DFT results

Compound & Space group & System & Functional & Result & measured \\
\hline
KTeF$_{5}$ (potassium pentafluorotellurate) & Pbcm & - & r²SCAN & static relative permittivity ε$_{r}$ screening a point charge 4.4 & - \\
MgCoO$_{2}$ & P2$_{1}$/m & - & r2SCAN+U+rVV10 & magnetic moment per atom 0.0 Bohr magnetons per atom & - \\
Pd$_{2}$PbBi & Cm & (001)-oriented surface, slab: large & RPBE & hydrogen adsorption energy calculated with the RPBE functional 0.08 eV; CO adsorption energy using the revised PBE functional of Hammer, Hansen and Nørskov -0.56 eV; RPBE adsorption energy difference ΔE_H − ΔE_CO 0.64 eV & - \\
Y3Si5ON9 & Pbcm & - & HSE & theoretical energy gap 3.8 eV & band gap = 4.0 eV (powder) \\
Pd$_{8}$AuBi$_{2}$ & C2/m & (100)-oriented surface & r²SCAN & O adsorption energy (r2SCAN) 1.83 eV; DFT-r2SCAN CO adsorption energy -1.73 eV; r2SCAN adsorption energy of O relative to that of CO 3.56 eV & - \\
BaIn$_{2}$Te$_{2}$S$_{2}$ & Cccm & - & r2SCAN+rVV10 & theoretical energy gap 2.0 eV & - \\
Zr3ZnO & Cmcm & - & r²SCAN & compression modulus 143 GPa & - \\
alpha-MoO3 & Pnma & - & r2SCAN+U & compression modulus 43 GPa & - \\